First-principles data

| formula | space group | case | method | atomic volume [A^3/atom] | measured |
|---|---|---|---|---|---|
| baddeleyite-type TiO2 | P21/c | - | PBE | 10.0 | volume = 8.68 Å³/atom (diffraction) |
| Ca$_2$ZrTiO$_6$ | I4/m | - | PBE | 12.4 | - |
| Ta$_5$CrC$_3$Si$_3$ | Cm | - | SevenNet-0 (machine-learned potential) | 13.6 | - |
| LiF$_2$H | R$\bar{3}$m | - | PET-OMat-S (machine-learned potential) | 8.8 | - |
| Sr$_2$HfSnS$_6$ | P$\bar{3}$m1 | - | MACE-MPA-0 (machine-learned potential) | 25.6 | - |
| silicon(IV) oxide | P6$_2$22 | - | SevenNet-0 (machine-learned potential) | 14.0 | volume = 13.23 Å³/atom (diffraction) |
| BaSnO2S | P4/mmm | at 6 GPa | PBEsol | 16.9 | - |
| rock-salt LuS | Fm-3m | - | PET-MAD-S 1.6 (machine-learned potential) | 19.4 | volume = 19.12 Å³/atom (diffraction) |
| dicalcium stannate | Pbam | -0.5% uniaxial strain along [001] | PBE+D3 | 13.3 | unstrained Ca2SnO4 (Pbam): volume = 13.02 Å³/atom (diffraction) |
| Al$_3$PAs$_2$ | P3m1 | - | GFN1-xTB (tight binding) | 21.5 | - |
| AgSb$_3$ | Pm$\bar{3}$m | - | PBE | 25.5 | - |
| caesium lead fluoride | I4/mcm | - | SevenNet-0 (machine-learned potential) | 23.1 | CsPbF3 (Pm-3m): volume = 21.77 Å³/atom (diffraction) |